2H-Ge: theory against experiment

### Highest zone-center phonon (calculated without LO-TO splitting)
| source | value | notes |
|---|---|---|
| GGA-PBEsol | 288.4 cm⁻¹ | calculated |
| AM05 | 288.3 cm⁻¹ | calculated |
| LAK | 292.3 cm⁻¹ | calculated |
| PET-MAD-S 1.6 (machine-learned potential) | 290.1 cm⁻¹ | calculated |
| rev-vdW-DF2 | 276.7 cm⁻¹ | calculated |
| GGA-PBE | 276.6 cm⁻¹ | calculated |
| Tersoff (force field) | 329.9 cm⁻¹ | calculated |
| r²SCAN | 298.9 cm⁻¹ | calculated |
| MACE-MPA-0+D3(BJ) (machine-learned potential) | 285 cm⁻¹ | calculated |
| SevenNet-l3i5 (machine-learned potential) | 220.4 cm⁻¹ | calculated |
| SCAN | 295.4 cm⁻¹ | calculated |
| LDA | 297.3 cm⁻¹ | calculated |
| BEEF-vdW | 276.6 cm⁻¹ | calculated |
| PW91 | 276.9 cm⁻¹ | calculated |
| measured | 299 cm⁻¹ | 4-layer polytype, powder, Raman |